Compound, Space group, System, measured, Theory, Remark, Result
Al₃P₂As, #44, -, -, AM05, -, volume 21.3 Å³ per atom
BaPbPI, #25, 2 GPa, -, PBE, -, lattice constant a 4.223 Å; lattice constant b 5.006 Å; lattice constant c 8.328 Å; density 4.739 g/cm³; mean distance to the nearest neighbour 2.934 Å; shortest distance from P to its first shell of neighbours 2.700 Å
tetradymite-type Sb2SeTe2, R-3m, +3.6% uniaxial strain along [0001], "unstrained Sb2SeTe2 (R-3m): volume 30.32 Å³/atom (302 K, diffraction)", PET-MAD-S 1.6+D3(BJ) (machine-learned potential), -, volume 31.8 Å³ per atom
Pt₂PdNiGe₄, #6, 1.5 GPa, -, PBE, -, volume 15.8 Å³ per atom
HfZrTi₂Re₈, #156, -, -, PET-OMat-S (machine-learned potential), -, volume 16.9 Å³ per atom
Ba₂ZrRuO₆, #225, -, -, MACE-MPA-0 (machine-learned potential), without LO-TO splitting, highest zone-center phonon 728 cm⁻¹
ZnHgS2, R-3m, -, -, LDA, -, density 7.830 g/cm³; mean distance to the nearest neighbour 2.549 Å; lattice constant a 3.655 Å; lattice constant c 18.15 Å; mean distance from the Zn site to its 6 nearest neighbours 2.497 Å
InB3N3As, Pmm2, at 1 GPa, -, PBE+D3(BJ), -, longest distance from In to its first shell of neighbours 2.213 Å; change in volume -5.997 %
tetragonal spinel ZnV₂O₄, -, -, -, PET-OMat-S (machine-learned potential), doubtful, shear modulus (Hill average) 58.19 GPa; Young's modulus (Hill average) 156.2 GPa; Poisson's ratio (Hill average) 0.342; longitudinal speed of sound in a polycrystal 7.054 km/s; transverse speed of sound in a polycrystal 3.454 km/s; elastic Debye temperature 515.5 K
molybdenum diselenide (MoSe₂), -, ultrathin sheet, -, PBEsol, -, lowest optical phonon at the zone centre (negative if imaginary) 155.6 cm⁻¹
W₂Mo₂Se₃STe₄, -, "ultrathin sheet, in-plane ε_xx = ε_yy = +0.5%", -, PET-OMat-S (machine-learned potential), -, "energy relative to the unstrained cell 0.652 meV/atom; mean in-plane stress, positive in tension 0.614 N/m"
AgCuCr₂O₄, #12, strained +6.75% in shear between [100] and [010], -, LDA, -, largest spin moment on one atom 2.716 μB; energy relative to the unstrained cell 3.787 meV/atom; shear stress 1.660 GPa